Calculated properties

With DFT-r2SCAN, we obtain for ZnPbO3 in R32 an isotropic shear modulus μ (Hill approximation) of 46.77 GPa, an isotropic Young's modulus in the Voigt–Reuss–Hill (VRH) scheme of 127.3 GPa, a second-order elastic constant C11 of 248.4 GPa, a second-order elastic constant C12 of 142.4 GPa and a second-order elastic constant C13 of 101.9 GPa.
With PET-OMat-S (machine-learned potential), we obtain for LaIrGe2 (lanthanum iridium germanide) in Cmcm an isotropic shear modulus μ (Hill approximation) of 33.62 GPa, an isotropic Young's modulus in the Voigt–Reuss–Hill (VRH) scheme of 90.51 GPa, a ν_H of 0.346, a polycrystalline longitudinal elastic wave velocity v_l of 3.918 km s⁻¹, a v_t (polycrystal) of 1.901 km s⁻¹ and a θ_D from the mean sound velocity of 229.6 K.
Calculations on IrCoZn2 intermetallic in P4/mmm with MACE-MPA-0 (machine-learned potential) (remark: doubtful: it relaxed to a cell whose proportions differ from the given one's by over 8%) yield an isotropic shear modulus μ (Hill approximation) of 69.80 GPa, an isotropic Young's modulus in the Voigt–Reuss–Hill (VRH) scheme of 183.8 GPa, a second-order elastic constant C11 of 215.9 GPa, a second-order elastic constant C12 of 142.4 GPa, a second-order elastic constant C13 of 144.4 GPa and a second-order elastic constant C33 of 207.5 GPa.
Calculations on TiNi3AlGa intermetallic in Pmm2 with PET-OMat-S (machine-learned potential) (remark: doubtful) yield an isotropic shear modulus μ (Hill approximation) of 31.47 GPa, an isotropic Young's modulus in the Voigt–Reuss–Hill (VRH) scheme of 88.34 GPa, a ν_H of 0.404, a polycrystalline longitudinal elastic wave velocity v_l of 5.266 km s⁻¹, a v_t (polycrystal) of 2.116 km s⁻¹ and a θ_D from the mean sound velocity of 306.4 K.
Calculations on ordered Cd0.4Hg0.4Zn0.2Te in I-4m2 with MACE-MPA-0 (machine-learned potential) yield an isotropic shear modulus μ (Hill approximation) of 14.08 GPa, an isotropic Young's modulus in the Voigt–Reuss–Hill (VRH) scheme of 37.46 GPa, a second-order elastic constant C11 of 59.74 GPa, a second-order elastic constant C12 of 17.91 GPa, a second-order elastic constant C13 of 31.51 GPa and a second-order elastic constant C33 of 49.45 GPa.
With PET-OMat-S+D3(BJ) (machine-learned potential), we obtain for Ga2TeSe in P3m1 an isotropic shear modulus μ (Hill approximation) of 17.84 GPa, an isotropic Young's modulus in the Voigt–Reuss–Hill (VRH) scheme of 44.27 GPa, a second-order elastic constant C11 of 78.33 GPa, a second-order elastic constant C12 of 22.28 GPa, a second-order elastic constant C13 of 10.47 GPa and a second-order elastic constant C33 of 35.72 GPa.
Calculations on low cristobalite (silica) with rigid-ion Morse (force field) yield an isotropic shear modulus μ (Hill approximation) of 38.92 GPa, an isotropic Young's modulus in the Voigt–Reuss–Hill (VRH) scheme of 66.31 GPa, a second-order elastic constant C11 of 61.09 GPa, a second-order elastic constant C12 of 8.75 GPa, a second-order elastic constant C13 of -4.99 GPa and a second-order elastic constant C33 of 40.58 GPa. In the lab, it shows a shear modulus of 39.1 GPa (low cristobalite), a Young's modulus of 65 GPa (low cristobalite, 296 K), a C11 of 59.4 GPa (Brillouin scattering), a C12 of 3.8 GPa (single crystal, Brillouin scattering), a C13 of -4.4 GPa (single crystal, Brillouin scattering) and a C33 of 42.4 GPa (single crystal, Brillouin scattering).
With PET-OMat-S (machine-learned potential), we obtain for AgSbSn in R-3m (remark: doubtful: it relaxed to a cell whose proportions differ from the given one's by over 8%) an isotropic shear modulus μ (Hill approximation) of 7.69 GPa, an isotropic Young's modulus in the Voigt–Reuss–Hill (VRH) scheme of 22.02 GPa, a second-order elastic constant C11 of 72.02 GPa, a second-order elastic constant C12 of 61.49 GPa, a second-order elastic constant C13 of 49.26 GPa and a second-order elastic constant C33 of 51.32 GPa.
Calculations on Fe3CoSi4 (iron cobalt silicide) in R3 with DFT-r2SCAN (remark: doubtful) yield an isotropic shear modulus μ (Hill approximation) of 123.8 GPa, an isotropic Young's modulus in the Voigt–Reuss–Hill (VRH) scheme of 313.3 GPa, a second-order elastic constant C11 of 387.1 GPa, a second-order elastic constant C12 of 152.2 GPa, a second-order elastic constant C13 of 125.6 GPa and a second-order elastic constant C33 of 415.5 GPa.
With EAM (force field), we obtain for Pt5Ni3 intermetallic in R-3m an isotropic shear modulus μ (Hill approximation) of 64.41 GPa, an isotropic Young's modulus in the Voigt–Reuss–Hill (VRH) scheme of 177.0 GPa, a second-order elastic constant C11 of 338.3 GPa, a second-order elastic constant C12 of 193.8 GPa, a second-order elastic constant C13 of 174.3 GPa and a second-order elastic constant C33 of 342.7 GPa.
Calculations on Cu1 Mg2 Mn1 Pt2 Ti2 in P-4m2 with MACE-MPA-0 (machine-learned potential) yield an isotropic shear modulus μ (Hill approximation) of 41.51 GPa, an isotropic Young's modulus in the Voigt–Reuss–Hill (VRH) scheme of 111.9 GPa, a second-order elastic constant C11 of 207.2 GPa, a second-order elastic constant C12 of 47.30 GPa, a second-order elastic constant C13 of 112.5 GPa and a second-order elastic constant C33 of 142.8 GPa.
Calculations on Sc3HfCd4 intermetallic in P4/mmm (at the lattice parameters of Sc3HfZn4) with DFT-PBEsol yield an isotropic shear modulus μ (Hill approximation) of 45.56 GPa, an isotropic Young's modulus in the Voigt–Reuss–Hill (VRH) scheme of 125.0 GPa, a second-order elastic constant C11 of 180.2 GPa, a second-order elastic constant C12 of 151.6 GPa, a second-order elastic constant C13 of 154.7 GPa and a second-order elastic constant C33 of 176.3 GPa.
Calculations on LiHfRhPb intermetallic in F-43m with PET-OMat-S (machine-learned potential) yield an isotropic shear modulus μ (Hill approximation) of 54.53 GPa, an isotropic Young's modulus in the Voigt–Reuss–Hill (VRH) scheme of 141.8 GPa, a second-order elastic constant C11 of 167.2 GPa, a second-order elastic constant C12 of 93.64 GPa, a second-order elastic constant C44 of 71.02 GPa and a ν_H of 0.300.
Calculations on Ge1 O5 Sr3 in P-43m with DFT-PBEsol yield an isotropic shear modulus μ (Hill approximation) of 33.57 GPa, an isotropic Young's modulus in the Voigt–Reuss–Hill (VRH) scheme of 89.51 GPa, a second-order elastic constant C11 of 116.5 GPa, a second-order elastic constant C12 of 76.01 GPa and a second-order elastic constant C44 of 47.09 GPa.
Calculations on Zr3Cu4SiGe in P-6 with PET-OMAD-S (machine-learned potential) yield an isotropic shear modulus μ (Hill approximation) of 70.74 GPa, an isotropic Young's modulus in the Voigt–Reuss–Hill (VRH) scheme of 180.7 GPa, a second-order elastic constant C11 of 211.3 GPa, a second-order elastic constant C12 of 74.07 GPa, a second-order elastic constant C13 of 113.2 GPa and a second-order elastic constant C33 of 196.8 GPa.
With PET-MAD-S 1.6 (machine-learned potential), we obtain for Ti5Mg3 intermetallic in Cmmm an isotropic shear modulus μ (Hill approximation) of 34.86 GPa, an isotropic Young's modulus in the Voigt–Reuss–Hill (VRH) scheme of 90.88 GPa, a ν_H of 0.303, a polycrystalline longitudinal elastic wave velocity v_l of 5.945 km s⁻¹, a v_t (polycrystal) of 3.158 km s⁻¹ and a θ_D from the mean sound velocity of 396.9 K.
With SevenNet-l3i5 (machine-learned potential), we obtain for B2 RhMn an isotropic shear modulus μ (Hill approximation) of 70.65 GPa, an isotropic Young's modulus in the Voigt–Reuss–Hill (VRH) scheme of 188.4 GPa, a second-order elastic constant C11 of 257.9 GPa, a second-order elastic constant C12 of 154.5 GPa, a second-order elastic constant C44 of 87.07 GPa and a ν_H of 0.334.
With PET-OMat-S (machine-learned potential), we obtain for PtPdSi2 in P4/mmm an isotropic shear modulus μ (Hill approximation) of 7.92 GPa, an isotropic Young's modulus in the Voigt–Reuss–Hill (VRH) scheme of 23.39 GPa, a ΔE relative to Fm-3m of 15.75 meV per atom, a ν_H of 0.477, a polycrystalline longitudinal elastic wave velocity v_l of 4.154 km s⁻¹ and a v_t (polycrystal) of 0.876 km s⁻¹.
With PET-OMAD-S (machine-learned potential), we obtain for ordered SnMgSe0.5Te1.5 in R-3m an isotropic shear modulus μ (Hill approximation) of 26.08 GPa, an isotropic Young's modulus in the Voigt–Reuss–Hill (VRH) scheme of 66.07 GPa, a second-order elastic constant C11 of 72.96 GPa, a second-order elastic constant C12 of 28.81 GPa, a second-order elastic constant C13 of 35.86 GPa and a second-order elastic constant C33 of 79.82 GPa.
Calculations on RbCaSbBr6 in P312 with PET-MAD-S 1.6 (machine-learned potential) yield an isotropic shear modulus μ (Hill approximation) of 4.27 GPa, an isotropic Young's modulus in the Voigt–Reuss–Hill (VRH) scheme of 11.32 GPa, a second-order elastic constant C11 of 23.33 GPa, a second-order elastic constant C12 of 13.95 GPa, a second-order elastic constant C13 of 8.09 GPa and a second-order elastic constant C33 of 8.78 GPa.
With MACE-MPA-0 (machine-learned potential), we obtain for TaAg in Cmme an isotropic shear modulus μ (Hill approximation) of 37.22 GPa, an isotropic Young's modulus in the Voigt–Reuss–Hill (VRH) scheme of 101.9 GPa, a ν_H of 0.368, a polycrystalline longitudinal elastic wave velocity v_l of 3.670 km s⁻¹, a v_t (polycrystal) of 1.676 km s⁻¹ and a θ_D from the mean sound velocity of 214.2 K.
Calculations on Bi1 Cd1 P1 Sr2 in P21/m with MACE-MPA-0 (machine-learned potential) yield an isotropic shear modulus μ (Hill approximation) of 14.05 GPa, an isotropic Young's modulus in the Voigt–Reuss–Hill (VRH) scheme of 36.52 GPa, a ν_H of 0.300, a polycrystalline longitudinal elastic wave velocity v_l of 3.087 km s⁻¹, a v_t (polycrystal) of 1.651 km s⁻¹ and a θ_D from the mean sound velocity of 169.5 K.
With MACE-MPA-0 (machine-learned potential), we obtain for ordered Mg0.4Zn0.6S0.6Te0.4 in R3m an isotropic shear modulus μ (Hill approximation) of 18.32 GPa, an isotropic Young's modulus in the Voigt–Reuss–Hill (VRH) scheme of 48.71 GPa, a second-order elastic constant C11 of 75.11 GPa, a second-order elastic constant C12 of 39.52 GPa, a second-order elastic constant C13 of 30.35 GPa and a second-order elastic constant C33 of 78.74 GPa.
With EAM (force field), we obtain for MoMg6 intermetallic in Fm-3m an isotropic shear modulus μ (Hill approximation) of 24.05 GPa, an isotropic Young's modulus in the Voigt–Reuss–Hill (VRH) scheme of 62.52 GPa, a second-order elastic constant C11 of 70.18 GPa, a second-order elastic constant C12 of 43.07 GPa, a second-order elastic constant C44 of 35.29 GPa and a ν_H of 0.300.